Relaxed structures from a DFT study of W on Ge's site in GeO2 (P42/mnm)

They can include metastable forms and reference structures, such as a clean host or a free molecule. Learned potentials proposed many of the starting structures, and made any amorphous part.

A periodic cell (Ge31O64W, charge +2), relaxed in r2SCAN with forces of up to 0.20 eV/Å left:
96
Lattice="0 8.8233 -5.7402 8.8233 0 -5.7402 -8.8233 0 -5.7402" pbc="T T T"
O 0.871 7.952 -15.777
O -1.335 7.491 -14.367
O 0.857 3.539 -12.913
O -0.854 5.275 -12.919
Ge -2.202 6.622 -12.908
Ge 2.214 6.609 -12.913
O -3.55 7.97 -12.919
O 0.866 7.957 -12.9
O 5.285 7.967 -12.913
O -1.35 3.059 -11.482
Ge 0.002 4.42 -11.482
O -3.064 5.76 -11.482
O 1.355 5.752 -11.482
O -5.767 7.475 -11.482
O -1.343 7.482 -11.481
O 3.072 7.469 -11.482
Ge 4.403 8.821 -11.482
O 0.856 3.538 -10.05
Ge -2.203 6.622 -10.055
Ge 2.214 6.61 -10.051
O 0.866 7.957 -10.062
O 5.284 7.967 -10.05
O -0.872 0.873 -10.038
Ge 2.242 2.244 -10.022
Ge -2.263 2.264 -10.041
O -3.568 3.568 -10.046
O 5.266 3.558 -10.045
O -5.255 5.257 -10.046
O -0.854 5.275 -10.045
O 3.556 5.268 -10.046
Ge -6.56 6.56 -10.041
Ge 6.58 6.582 -10.022
O -3.551 7.97 -10.045
O 1.334 1.335 -8.626
O -3.065 1.352 -8.615
O 5.758 1.352 -8.609
O -5.758 3.068 -8.631
O -1.352 3.067 -8.615
O 3.065 3.068 -8.592
O 7.471 3.066 -8.609
Ge -4.412 4.413 -8.603
Ge -0.001 4.413 -8.612
Ge 4.411 4.413 -8.621
O -7.472 5.759 -8.615
O -3.067 5.757 -8.63
O 1.352 5.758 -8.608
O 5.757 5.758 -8.593
O -5.759 7.473 -8.615
O -1.335 7.49 -8.597
O 3.064 7.473 -8.609
Ge -0.001 0.002 -8.53
O -5.286 0.859 -7.173
O -0.868 0.869 -7.159
O 3.549 0.855 -7.179
Ge -6.581 2.244 -7.201
Ge -2.216 2.216 -7.174
Ge 2.201 2.203 -7.167
Ge 6.56 2.263 -7.183
O 0.852 3.549 -7.179
O -3.558 3.558 -7.178
O 5.255 3.569 -7.178
O -5.267 5.268 -7.178
O -0.856 5.288 -7.173
O 3.569 5.257 -7.178
Ge -2.243 6.582 -7.201
Ge 2.262 6.561 -7.183
O 0.871 7.952 -7.186
Ge -4.405 0.005 -5.742
Ge 0 0.001 -5.741
O 1.342 1.343 -5.741
O -7.463 1.361 -5.742
O -3.073 1.356 -5.742
O 5.765 1.351 -5.742
O -5.756 3.069 -5.741
O -1.357 3.074 -5.742
O 3.063 3.065 -5.742
Ge -4.412 4.413 -5.742
Ge -0.004 4.405 -5.742
Ge 4.412 4.412 -5.742
O -3.068 5.756 -5.742
O 1.35 5.765 -5.742
O -1.362 7.464 -5.741
O -5.286 0.859 -4.31
O -0.868 0.869 -4.323
O 3.549 0.855 -4.304
Ge -2.216 2.216 -4.31
Ge 2.201 2.203 -4.316
O 0.853 3.55 -4.304
O -0.857 5.287 -4.31
Ge -0.001 0.002 -2.951
Ge -4.412 0.001 -2.872
Ge 4.411 0.001 -2.871
O 1.334 1.335 -2.857
Ge -0.001 4.413 -2.872
O -0.872 0.872 -1.448
W 0.001 0 0

A periodic cell (Ge31O64W), relaxed in r2SCAN with forces of up to 0.42 eV/Å left:
96
Lattice="0 8.8233 -5.7402 8.8233 0 -5.7402 -8.8233 0 -5.7402" pbc="T T T"
O 0.877 7.946 -15.672
O -1.363 7.463 -14.337
O 0.856 3.54 -12.917
O -0.861 5.263 -12.913
Ge -2.209 6.616 -12.909
Ge 2.212 6.612 -12.909
O -3.562 7.963 -12.913
O 0.866 7.957 -12.881
O 5.284 7.968 -12.917
W 0 0.002 -11.48
O -1.342 3.052 -11.482
Ge -0.003 4.403 -11.481
O 1.355 5.743 -11.482
O -3.068 5.756 -11.482
O -5.774 7.484 -11.482
O -1.352 7.474 -11.482
O 3.081 7.469 -11.482
Ge -4.422 8.822 -11.482
O -5.27 5.272 -10.05
O -0.861 5.263 -10.051
Ge -2.209 6.616 -10.054
Ge 2.212 6.612 -10.055
O -3.562 7.963 -10.05
O 0.867 7.956 -10.083
Ge -2.211 2.212 -10.033
Ge 2.229 2.231 -10.025
O 0.855 3.539 -10.046
O -3.554 3.554 -10.05
O 5.265 3.558 -10.048
O 3.557 5.268 -10.048
Ge -6.614 6.614 -10.033
Ge 6.593 6.594 -10.025
O 5.284 7.968 -10.046
O -0.878 0.879 -9.931
O -3.087 1.36 -8.592
O 1.361 1.362 -8.597
O 5.737 1.361 -8.631
O -5.749 3.076 -8.625
O -1.361 3.088 -8.592
O 3.075 3.077 -8.599
O 7.463 3.087 -8.631
Ge -4.412 4.412 -8.614
Ge 0 4.413 -8.612
Ge 4.411 4.413 -8.609
O -7.464 5.737 -8.592
O -3.076 5.749 -8.624
O 1.36 5.737 -8.632
O 5.748 5.749 -8.599
O -5.738 7.465 -8.592
O -1.363 7.463 -8.627
O 3.085 7.465 -8.632
Ge -0.001 0.001 -8.545
O 0.876 7.947 -7.292
O -5.285 0.858 -7.177
O 3.561 0.862 -7.173
Ge -6.594 2.231 -7.198
Ge -2.213 2.214 -7.169
Ge 2.208 2.209 -7.17
Ge 6.612 2.211 -7.189
O -3.558 3.558 -7.175
O 0.86 3.562 -7.173
O 5.27 3.554 -7.174
O -5.267 5.267 -7.175
O -0.856 5.287 -7.177
O 3.553 5.272 -7.173
Ge -2.23 6.594 -7.198
Ge 2.21 6.614 -7.19
O -0.867 0.869 -7.141
Ge -0.001 0.001 -5.741
Ge 4.42 0.003 -5.742
O 5.772 1.342 -5.742
O -7.445 1.379 -5.742
O -3.082 1.356 -5.742
O 1.351 1.352 -5.742
O -5.753 3.072 -5.741
O -1.356 3.083 -5.742
O 3.067 3.069 -5.742
Ge -4.412 4.413 -5.742
Ge 0.002 4.422 -5.742
Ge 4.411 4.412 -5.742
O -3.072 5.753 -5.742
O 1.341 5.773 -5.742
O -1.379 7.447 -5.742
O -5.285 0.858 -4.306
O -0.868 0.869 -4.343
O 3.561 0.862 -4.311
Ge -2.213 2.214 -4.315
Ge 2.208 2.209 -4.314
O 0.86 3.562 -4.31
O -0.857 5.286 -4.306
Ge -4.412 0.001 -2.871
Ge -0.001 0.001 -2.94
Ge 4.411 0.001 -2.872
O 1.361 1.363 -2.886
Ge -0.001 4.413 -2.871
O -0.877 0.878 -1.552

A periodic cell (Ge31O64W, charge +1, atomic moments summing to 1 μB), relaxed in r2SCAN with forces of up to 0.33 eV/Å left:
96
Lattice="0 8.8233 -5.7402 8.8233 0 -5.7402 -8.8233 0 -5.7402" pbc="T T T"
O 0.873 7.95 -15.704
O -1.351 7.474 -14.347
O 0.857 3.539 -12.916
O -0.858 5.266 -12.915
Ge -2.206 6.619 -12.908
Ge 2.213 6.61 -12.911
O -3.559 7.966 -12.915
O 0.866 7.958 -12.891
O 5.285 7.967 -12.916
O -1.338 3.046 -11.482
Ge 0.001 4.411 -11.482
O 1.355 5.748 -11.482
O -3.067 5.758 -11.482
O -5.78 7.487 -11.482
O -1.348 7.477 -11.482
O 3.076 7.469 -11.482
Ge -2.206 6.619 -10.055
Ge 2.214 6.61 -10.053
O 0.866 7.958 -10.072
O -0.874 0.875 -9.964
Ge -2.233 2.234 -10.036
Ge 2.237 2.238 -10.021
O 0.856 3.538 -10.048
O -3.559 3.559 -10.05
O 5.266 3.558 -10.046
O -5.265 5.266 -10.05
O -0.858 5.267 -10.049
O 3.557 5.268 -10.047
Ge -6.591 6.592 -10.036
Ge 6.585 6.587 -10.021
O -3.559 7.967 -10.049
O 5.285 7.967 -10.048
O -3.076 1.356 -8.604
O 1.35 1.351 -8.607
O 5.748 1.357 -8.62
O -5.752 3.074 -8.629
O -1.356 3.077 -8.604
O 3.072 3.074 -8.595
O 7.467 3.076 -8.619
Ge -4.412 4.413 -8.611
Ge 0 4.413 -8.612
Ge 4.411 4.413 -8.613
O -7.468 5.749 -8.604
O 1.355 5.749 -8.62
O -3.073 5.752 -8.628
O 5.75 5.752 -8.595
O -5.749 7.469 -8.604
O -1.351 7.474 -8.616
O 3.075 7.469 -8.619
Ge -0.001 0.001 -8.538
O 0.873 7.95 -7.259
O -5.286 0.859 -7.176
O -0.867 0.868 -7.151
O 3.558 0.859 -7.175
Ge -6.587 2.239 -7.202
Ge -2.215 2.215 -7.172
Ge 2.205 2.207 -7.168
Ge 6.59 2.234 -7.187
O -3.558 3.558 -7.177
O 0.857 3.559 -7.175
O 5.264 3.559 -7.174
O -5.267 5.267 -7.177
O -0.858 5.287 -7.176
O 3.558 5.266 -7.174
Ge -2.238 6.587 -7.202
Ge 2.232 6.591 -7.187
Ge -4.414 0.003 -5.742
Ge -0.001 0.001 -5.742
Ge 4.412 -0.001 -5.742
O 1.347 1.348 -5.741
O 5.778 1.338 -5.742
O -7.458 1.367 -5.742
O -3.077 1.356 -5.742
O -5.756 3.069 -5.742
O -1.356 3.078 -5.742
O 3.065 3.067 -5.742
Ge -4.412 4.413 -5.742
Ge -0.002 4.414 -5.742
Ge 4.411 4.412 -5.741
O -3.069 5.756 -5.742
O 1.337 5.779 -5.742
O -1.367 7.459 -5.742
O -5.286 0.859 -4.308
O -0.867 0.867 -4.332
O 3.557 0.859 -4.309
Ge -2.214 2.216 -4.313
Ge 2.205 2.207 -4.315
O 0.857 3.559 -4.309
O -0.858 5.287 -4.308
Ge -4.412 0.001 -2.871
Ge -0.001 0.001 -2.944
Ge 4.411 0.001 -2.871
O 1.35 1.351 -2.876
Ge -0.001 4.413 -2.871
O -0.874 0.875 -1.519
W -0.001 0.001 -0.002

A periodic cell (Ge77O156W, charge +2), relaxed in r2SCAN:
234
Lattice="0 13.235 2.8701 -13.235 0 2.8701 8.8233 4.4117 11.4803" pbc="T T T"
W 0.001 0 0.001
O -5.264 0.862 1.435
O -0.871 0.872 1.439
Ge -2.275 2.276 1.44
O -0.861 5.264 1.434
O -7.477 1.35 2.867
O 1.333 1.335 2.851
O -11.876 1.359 2.87
O -3.062 1.351 2.86
O -10.166 3.07 2.87
O -5.761 3.069 2.867
O -1.351 3.062 2.86
Ge -8.81 4.425 2.87
Ge -4.428 4.429 2.873
Ge 0.002 4.415 2.871
O -7.473 5.762 2.87
O -3.068 5.762 2.866
O 1.348 5.757 2.869
O -5.761 7.474 2.87
O -1.349 7.478 2.866
Ge -4.425 8.81 2.87
Ge -0.003 8.811 2.87
O -3.069 10.166 2.87
O -1.359 11.877 2.87
O -9.701 0.856 4.296
Ge -10.987 2.248 4.33
Ge -6.615 2.207 4.302
Ge -2.219 2.218 4.308
Ge 2.202 2.202 4.318
O -12.379 3.534 4.299
O -7.969 3.55 4.305
O 0.854 3.543 4.301
O -3.558 3.558 4.294
O -9.682 5.263 4.308
O -5.272 5.272 4.307
O -0.858 5.268 4.302
Ge -11.024 6.615 4.308
Ge -6.611 6.611 4.307
Ge -2.207 6.616 4.302
Ge 2.211 6.613 4.307
O -7.951 7.951 4.302
O -3.55 7.97 4.305
O 0.862 7.972 4.303
O -9.653 9.653 4.314
O -5.263 9.683 4.308
O -0.856 9.702 4.296
Ge -6.615 11.024 4.308
Ge -2.248 10.989 4.33
O -3.534 12.38 4.299
O 0.87 12.365 4.31
O -5.758 3.064 5.736
O -1.35 3.065 5.738
O 3.065 3.062 5.744
Ge -8.809 4.422 5.744
Ge -4.409 4.409 5.733
Ge 0 4.412 5.74
O -7.47 5.759 5.742
O -3.063 5.758 5.735
O 1.347 5.759 5.738
O -10.164 7.473 5.742
O -5.759 7.47 5.742
O -1.348 7.482 5.732
O 3.068 7.476 5.741
Ge -8.787 8.787 5.743
Ge -4.421 8.809 5.744
Ge -0.003 8.82 5.739
O -11.883 10.177 5.74
O -7.472 10.164 5.742
O 1.348 10.176 5.729
O -10.178 11.884 5.74
O -5.757 11.887 5.739
O -1.335 11.903 5.721
Ge -8.811 13.238 5.74
Ge -4.415 13.234 5.741
O -10.168 3.067 5.76
O -3.067 10.168 5.76
Ge -0.002 13.238 5.822
Ge -6.617 2.204 7.168
Ge -2.206 2.206 7.175
O -7.962 3.553 7.177
O -3.55 3.551 7.165
O 0.859 3.554 7.175
O 5.281 3.557 7.181
O -9.678 5.268 7.177
O -5.265 5.266 7.166
O -0.858 5.271 7.174
O 3.557 5.27 7.178
Ge -6.607 6.607 7.18
Ge -2.203 6.618 7.167
Ge 2.205 6.617 7.175
O -7.948 7.949 7.184
O -3.553 7.962 7.177
O 0.858 7.969 7.172
O -9.653 9.654 7.17
O -5.267 9.678 7.177
O -0.854 9.693 7.169
O 3.552 9.683 7.162
Ge -10.96 10.96 7.18
Ge -6.612 11.024 7.177
Ge -2.202 11.034 7.189
Ge 2.212 11.023 7.175
O -7.972 12.373 7.173
O -3.544 12.382 7.171
O 0.861 12.374 7.196
O -5.268 14.094 7.172
O -0.867 14.102 7.195
O -5.755 3.065 8.605
O -1.347 3.062 8.613
O 3.069 3.064 8.618
Ge -8.821 4.41 8.612
Ge -4.407 4.408 8.583
Ge 0 4.411 8.609
Ge 4.408 4.409 8.611
O -7.472 5.757 8.616
O -3.065 5.755 8.604
O 1.347 5.759 8.612
O 5.764 5.76 8.621
O -5.756 7.473 8.616
O -1.35 7.476 8.606
O 3.064 7.479 8.61
Ge -8.805 8.805 8.617
Ge -4.41 8.822 8.612
Ge -0.002 8.825 8.608
Ge 4.394 8.842 8.603
O -7.475 10.168 8.611
O -3.061 10.171 8.615
O 1.345 10.174 8.605
O -10.176 11.888 8.599
O -5.759 11.888 8.609
O -1.347 11.892 8.616
O 3.06 11.89 8.605
Ge -8.82 13.238 8.609
Ge -4.411 13.236 8.611
Ge -0.004 13.239 8.638
Ge 4.41 13.237 8.608
O -7.481 14.583 8.603
O -3.065 14.585 8.608
O 1.343 14.582 8.616
O -3.545 3.546 10.026
O 0.856 3.553 10.049
O -5.273 5.274 10.025
O -0.868 5.266 10.05
O 3.56 5.274 10.047
Ge -6.623 6.625 10.045
Ge -2.21 6.613 10.032
Ge 2.201 6.623 10.043
Ge 6.549 6.686 10.04
O 0.856 7.969 10.044
O -5.269 9.678 10.049
O -0.858 9.685 10.044
O 3.537 9.698 10.037
Ge -6.617 11.03 10.045
Ge 2.195 11.04 10.041
O -7.969 12.377 10.042
O -3.554 12.376 10.046
O 5.266 12.379 10.044
O -9.693 14.09 10.039
O -5.27 14.093 10.045
O 3.55 14.094 10.043
O -7.964 7.964 10.058
O -3.557 7.954 10.052
O 5.242 7.993 10.05
Ge -2.208 11.029 10.054
O 0.854 12.381 10.055
O -0.861 14.096 10.056
Ge 2.206 15.443 10.053
Ge -4.41 4.41 11.399
Ge 0.003 4.413 11.479
Ge 4.399 4.409 11.481
O -3.077 5.744 11.499
O 1.346 5.76 11.482
O 5.766 5.763 11.48
O -5.759 7.472 11.492
O -1.345 7.479 11.461
O 3.061 7.483 11.478
O 7.472 7.469 11.48
Ge -4.409 8.827 11.482
Ge 0.01 8.838 11.476
Ge 4.376 8.859 11.477
O -7.479 10.172 11.48
O -3.063 10.166 11.488
O 1.347 10.177 11.478
O 5.753 10.174 11.478
O -5.759 11.888 11.482
O -1.348 11.889 11.485
O 3.058 11.888 11.478
Ge -4.411 13.235 11.48
Ge -0.003 13.238 11.488
Ge 4.398 13.226 11.476
O -7.476 14.585 11.476
O -3.062 14.582 11.483
O 1.347 14.583 11.485
O 5.756 14.58 11.461
O -5.281 5.282 12.91
O -0.877 5.268 12.922
Ge 2.204 6.623 12.913
Ge -2.164 6.659 12.89
O -3.556 7.945 12.924
O 0.851 7.964 12.913
O 5.242 7.994 12.906
O -5.273 9.675 12.917
O -0.862 9.678 12.915
O 3.539 9.696 12.919
Ge -6.622 11.034 12.914
Ge -2.205 11.031 12.918
Ge 2.2 11.036 12.914
Ge 6.612 11.032 12.913
O -3.553 12.379 12.919
O 0.86 12.375 12.914
O 5.271 12.384 12.913
O -5.265 14.104 12.92
O -0.854 14.089 12.927
O 3.558 14.097 12.915
O 7.968 14.113 12.922
Ge -6.614 15.445 12.902
Ge -2.193 15.429 12.913
Ge 2.204 15.44 12.918
Ge 6.576 15.4 12.891
O 5.29 16.791 12.924
Ge -4.413 13.232 14.35
Ge 0.017 13.218 14.347
Ge -4.409 8.835 14.351
O -3.062 10.169 14.354
O -5.76 11.89 14.352
O -1.344 11.886 14.354
O -3.06 14.585 14.361
O 1.35 14.578 14.354
O -5.745 16.312 14.369
O -1.35 16.296 14.361
O 3.065 16.297 14.354
O -3.55 12.383 15.786
Ge -2.136 15.371 15.781
O -3.541 16.775 15.782
O 0.852 16.785 15.786

A periodic cell (Ge77O156W), relaxed in r2SCAN with forces of up to 0.24 eV/Å left:
234
Lattice="0 13.235 2.8701 -13.235 0 2.8701 8.8233 4.4117 11.4803" pbc="T T T"
W 0 0 0.004
O -5.266 0.857 1.436
Ge -2.207 2.207 1.449
O -0.858 5.266 1.435
O -0.87 0.87 1.538
O -7.48 1.348 2.868
O -11.861 1.374 2.87
O -3.081 1.357 2.888
O 1.364 1.364 2.882
O -10.159 3.076 2.87
O -5.758 3.062 2.868
O -1.357 3.08 2.889
Ge -8.816 4.419 2.87
Ge -4.411 4.411 2.866
Ge -0.003 4.412 2.876
O -7.474 5.761 2.87
O -3.062 5.758 2.868
O 1.346 5.76 2.869
O -5.761 7.474 2.87
O -1.348 7.48 2.868
Ge -4.419 8.816 2.87
Ge 0.002 8.827 2.869
O -3.076 10.159 2.87
O -1.374 11.862 2.87
O -9.688 0.861 4.306
Ge -10.998 2.237 4.328
Ge -6.619 2.205 4.303
Ge -2.21 2.209 4.317
Ge 2.21 2.209 4.316
O -12.374 3.549 4.308
O -7.962 3.557 4.304
O -3.556 3.556 4.302
O 0.862 3.559 4.309
O -9.679 5.275 4.305
O -5.272 5.273 4.296
O -0.855 5.278 4.308
Ge -11.03 6.618 4.306
Ge -6.62 6.62 4.303
Ge -2.205 6.62 4.303
Ge 2.205 6.62 4.305
O -7.968 7.967 4.307
O -3.557 7.962 4.305
O 0.858 7.971 4.304
O -9.685 9.684 4.307
O -5.274 9.68 4.305
O -0.861 9.688 4.306
Ge -6.618 11.03 4.306
Ge -2.237 10.999 4.329
O -3.549 12.373 4.308
O 0.87 12.365 4.408
O -5.762 3.064 5.735
O -1.348 3.07 5.746
O 3.068 3.066 5.743
Ge -8.816 4.422 5.741
Ge -4.414 4.414 5.727
Ge 0.002 4.415 5.742
O -7.477 5.765 5.736
O -3.063 5.762 5.735
O 1.347 5.764 5.739
O -10.176 7.481 5.739
O -5.765 7.477 5.736
O -1.349 7.482 5.737
O 3.062 7.48 5.739
Ge -8.827 8.827 5.741
Ge -4.423 8.816 5.741
Ge 0.002 8.824 5.745
O -11.902 10.191 5.739
O -7.481 10.175 5.74
O -10.191 11.902 5.739
O -5.761 11.889 5.74
Ge -8.827 13.233 5.739
Ge -4.413 13.237 5.746
O -10.156 3.08 5.754
O -3.08 10.156 5.754
O 1.358 10.155 5.758
O -1.364 11.872 5.752
Ge 0 13.235 5.82
Ge -6.62 2.205 7.171
Ge -2.206 2.206 7.175
O -7.962 3.559 7.173
O -3.554 3.553 7.155
O 0.864 3.556 7.176
O 5.267 3.553 7.17
O -9.681 5.277 7.174
O -5.274 5.275 7.153
O -0.855 5.275 7.174
O 3.549 5.269 7.171
Ge -6.622 6.622 7.172
Ge -2.205 6.621 7.17
Ge 2.207 6.619 7.175
O -7.969 7.969 7.172
O -3.558 7.962 7.173
O 0.857 7.96 7.179
O -9.685 9.685 7.174
O -5.276 9.681 7.174
O -0.858 9.679 7.18
O 3.556 9.679 7.181
Ge -11.028 11.028 7.187
Ge -6.62 11.03 7.176
Ge -2.208 11.026 7.187
Ge 2.21 11.024 7.187
O -7.971 12.377 7.174
O -3.559 12.374 7.18
O 0.864 12.37 7.23
O -5.278 14.089 7.179
O -0.863 14.098 7.229
O -5.761 3.062 8.599
O -1.341 3.063 8.604
O 3.071 3.063 8.613
Ge -8.824 4.415 8.607
Ge -4.412 4.413 8.573
Ge 0.004 4.413 8.607
Ge 4.413 4.414 8.605
O -7.483 5.765 8.601
O -3.061 5.761 8.598
O 1.352 5.759 8.611
O 5.744 5.769 8.592
O -5.765 7.484 8.601
O -1.346 7.479 8.607
O 3.069 7.473 8.611
Ge -8.826 8.826 8.61
Ge -4.414 8.824 8.607
Ge 0.003 8.822 8.614
Ge 4.415 8.821 8.61
O -7.48 10.173 8.61
O -3.066 10.168 8.614
O 1.353 10.163 8.62
O -10.155 11.877 8.628
O -5.764 11.888 8.61
O -1.35 11.886 8.623
O 3.071 11.882 8.619
Ge -8.824 13.232 8.616
Ge -4.415 13.234 8.614
Ge 0.001 13.234 8.647
Ge 4.412 13.232 8.613
O -7.482 14.584 8.608
O -3.071 14.583 8.617
O 1.349 14.585 8.622
O -3.548 3.549 9.99
O 0.867 3.557 10.042
O -5.276 5.277 9.99
O -0.852 5.273 10.04
O 3.56 5.269 10.046
Ge -6.622 6.623 10.033
Ge -2.203 6.621 10.034
Ge 2.209 6.616 10.044
Ge 6.617 6.619 10.033
O -7.967 7.968 10.04
O -3.553 7.968 10.04
O 0.865 7.965 10.046
O 5.274 7.962 10.046
O -5.268 9.687 10.041
O -0.853 9.685 10.047
O 3.558 9.678 10.048
Ge -6.618 11.028 10.045
Ge -2.207 11.026 10.05
Ge 2.211 11.025 10.049
O -7.961 12.378 10.049
O -3.557 12.371 10.047
O 5.269 12.37 10.047
O -5.275 14.09 10.045
O 3.55 14.088 10.047
Ge 2.209 15.441 10.049
O 0.863 12.372 10.067
O -9.679 14.094 10.05
O -0.858 14.093 10.065
Ge -4.412 4.412 11.398
Ge 0.001 4.409 11.474
Ge 4.415 4.413 11.481
O 5.779 5.745 11.481
O -3.047 5.775 11.469
O 1.349 5.758 11.48
O -5.769 7.492 11.463
O -1.332 7.491 11.466
O 3.069 7.471 11.481
O 7.49 7.456 11.481
Ge -4.414 8.823 11.475
Ge 0.011 8.831 11.479
Ge 4.415 8.82 11.479
O -7.473 10.167 11.481
O -3.063 10.164 11.483
O 1.354 10.169 11.484
O 5.764 10.166 11.481
O -5.759 11.883 11.481
O -1.348 11.885 11.485
O 3.066 11.882 11.484
Ge -4.413 13.232 11.478
Ge 0.002 13.233 11.494
Ge 4.404 13.224 11.48
O -7.479 14.58 11.477
O -3.063 14.576 11.474
O 1.35 14.583 11.485
O 5.744 14.567 11.467
O -5.28 5.28 12.813
O -0.862 5.273 12.913
Ge -2.174 6.649 12.892
Ge 2.207 6.617 12.915
O -3.55 7.959 12.915
O 0.863 7.967 12.915
O 5.273 7.963 12.914
O -5.269 9.676 12.916
O -0.855 9.684 12.916
O 3.556 9.68 12.914
Ge -6.616 11.027 12.915
Ge -2.207 11.027 12.917
Ge 2.208 11.027 12.917
Ge 6.619 11.029 12.915
O -3.557 12.369 12.912
O 0.861 12.374 12.924
O 5.268 12.372 12.916
O -5.273 14.088 12.911
O -0.855 14.091 12.918
O 3.551 14.09 12.916
O 7.962 14.098 12.913
Ge -6.622 15.438 12.904
Ge -2.202 15.438 12.903
Ge 2.208 15.442 12.917
Ge 6.587 15.41 12.893
O 5.276 16.786 12.915
Ge -4.409 13.235 14.345
O -3.055 14.567 14.332
O -5.775 16.283 14.339
O -1.332 16.29 14.332
Ge -4.413 8.82 14.351
O -3.063 10.166 14.352
O -5.757 11.887 14.351
O -1.35 11.888 14.352
Ge -0.001 13.236 14.354
O 1.347 14.585 14.352
O 3.068 16.299 14.352
O -3.543 16.778 15.683
O -3.554 12.381 15.785
Ge -2.205 15.44 15.772
O 0.854 16.789 15.785
